Ag1 Al1 O8 S2 (C2/m, monoclinic) was studied in r²SCAN, where its E_form equals -1.76 eV/atom.
An In dopant on a Cu site in Pt-Cu-Al compound Pt2CuAl (P4/mmm, tetragonal) (1/8 substitution) was studied in HSE06, where its substitutional energy equals 0.12 eV.
Au6InSb (Pmm2) was studied in r²SCAN, where its volume per atom equals 19.0 Å³/atom.
Within r²SCAN, MgAgInSe2S (Cm) is found to have a bulk modulus B0 of 53 GPa.
Within r²SCAN, the rhombohedral NaN3(10-10) surface (film thickness 10.5 Å) is found to have an EA of 2.06 eV.
Pb5SnSeS5 (Pm) was studied in r²SCAN, where its mixing enthalpy with respect to P2/m Pb5SnS6 and P2/m Pb5SnSe6 equals 0.380 meV/atom.
Within PBEsol, the Pd-W-Al compound Pd15WAl32 (Im-3m, cubic) (remark: doubtful) is found to have an electronic density of states near the Fermi level (within about 0.4 eV) of 0.377 states/eV per atom.
ordered Al2Se0.5S2.5 (Cm, monoclinic) was studied in r2SCAN+D3(BJ), where its volume per atom equals 20.0 Å³/atom.
Within r²SCAN, a neutral vacant S site (site 2 of 3) in Ga2 Mn1 S3 Te1 (P1, triclinic) (calculated in a cell of 35 atoms) is found to have a mean outward NN displacement Δr around the defect of -0.150 Å and a largest host-atom relaxation distance of 0.610 Å.
lithium barium bismuth antimonide (Li2Ba2BiSb) (Imma, orthorhombic) was studied in SevenNet-0 (machine-learned potential), where its bulk modulus B0 equals 32 GPa.
The (110) surface plane of Pd-Ag-Ga compound Pd8AgGa2 (C2/m, monoclinic) (film thickness 11.4 Å) was studied in r²SCAN, where its electronic density of states near the Fermi level (within about 0.2 eV) equals 0.449 states/eV per atom.
wolframite-type FeMoO4 (P2/c, monoclinic) was studied in CHGNet 0.3.0 (machine-learned potential), where its volume per atom equals 11.2 Å³/atom.
zinc hafnium oxide (Zn2HfO4) (C2/m, monoclinic) was studied in HSE06, where its calculated band gap equals 4.57 eV.
A Fe dopant on a Ni site in Co-Pt-Ni compound CoPt4Ni4 (I4/mmm, tetragonal) (1/12 substitution) was studied in PBEsol, where its electronic density of states near the Fermi level (within about 0.4 eV) equals 1.294 states/eV per atom, its spin polarization around the Fermi energy equals -45.97 %, its M_tot per cell equals 20.61 Bohr magnetons and its highest spin moment of any atom equals 2.990 Bohr magnetons.
Within MACE-MPA-0 (machine-learned potential), neutral interstitial Cu in Se2 Te1 Zn3 (P3m1, trigonal) (24-atom supercell, referenced to the pure elements) is found to have a formation energy of 1.45 eV.
tetragonal Pt3Al (P4/mbm, tetragonal) was studied in HSE12s, where its electronic density of states near the Fermi level (within about 0.4 eV) equals 0.416 states/eV per atom.
Within rMS-RPBEl, a (001) film of Pt6Ni2Al (about 8 Å thick (on the ordered crystal's own axes), with Rh for the outermost Pt) is found to have a work function of 4.51 eV.
Within HSE06, cesium rhodium selenide (CsRhSe2) (R-3m, rhombohedral) (remark: doubtful) is found to have an electron band mass of 0.31 mₑ.
Hf substituting for Ti (next to 6 Al and 6 Ti) in TiAl (Pmma) (1 in 16) was studied in PBEsol, where its substitutional energy equals 0.28 eV.
Within PBEsol, a Sb dopant on a Pd site (site 2 of 3) in vysotskite (PdS) (P4_2/m, tetragonal) (with 12.5% antimony) is found to have a calculated HOMO-LUMO gap of 0.000 eV.
the ordered HgSe0.5Te0.5(010) surface (Pmn2_1, orthorhombic) (film thickness 9.0 Å) was studied in LAK, where its EA equals 4.33 eV.
Experimentally, Cd0.5Zn0.5S0.5Se0.5 (wurtzite, P63mc) has a band gap of 2.45 eV (film, 300 K, optical transmission). Within HSE06, B substituting for Zn (site 2 of 3) in CdZnSSe (Pmm2) (1 in 6) (remark: doubtful: a missing or small moment may come from starting with too little spin, or none) is found to have a calculated width of the largest electronic gap close to EF of 1.534 eV, a M_tot per cell of 0.000 Bohr magnetons and a highest spin moment of any atom of 0.000 Bohr magnetons.
A Mn dopant on a Pd site in L12 FePd3 (Pm-3m, cubic) (1/24 substitution) was studied in r²SCAN, where its lattice parameter a equals 3.862 Å, its average bond length at the dopant site (12 nearest neighbors) equals 2.730 Å and its ΔV_atom/V_atom equals 0.121 %.
TaW3S5Se3 (P1) was studied in N12, where its electronic density of states near the Fermi level (within about 0.4 eV) equals 0.271 states/eV per atom.
Within HISS, the (110) surface plane of manganese iridium silicide (Mn2IrSi) (F-43m, cubic) (film thickness 6.1 Å) is found to have a calculated band gap of 0.00 eV.
Within TPSSh, a Si dopant on a C site in β-CdC2O4 (with 25% silicon) is found to have a calculated width of the largest electronic gap close to EF of 3.593 eV and a calculated HOMO-LUMO gap of 3.593 eV.
Within LDA, the Hf-Cu-Zn compound HfCu4Zn4 (I4/mmm, tetragonal) is found to have an electronic density of states near the Fermi level (within about 0.4 eV) of 0.344 states/eV per atom.
Within r²SCAN, a neutral Mn-on-Ni antisite (site 2 of 5) in Mo-Mn-Ni compound MoMnNi14 (P4/mmm, tetragonal) (32-atom supercell, referenced to the pure elements) is found to have a formation energy of -0.76 eV.
Neutral interstitial O in yttrium tin arsenide (Y10Sn3As3) (P-62m, hexagonal) (32-atom supercell, referenced to the pure elements) was studied in r2SCAN+D3(BJ), where its formation energy equals -6.05 eV.
A P dopant on a N site (4-fold site) in uranium nitride (U2N3) (P-3m1, trigonal) (1/18 substitution) was studied in HSE03, where its M_tot per cell equals 18 Bohr magnetons and its highest spin moment of any atom equals 1.426 Bohr magnetons.
A (110) slab of ruthenium platinum phosphide (RuPtP) (film thickness ~8 Å) was studied in LDA, where its work function equals 5.15 eV.
the H1 La1 O1(110) surface (F-43m, cubic) (film thickness 11.9 Å) was studied in PBEsol, where its γ_surf equals 0.80 J/m².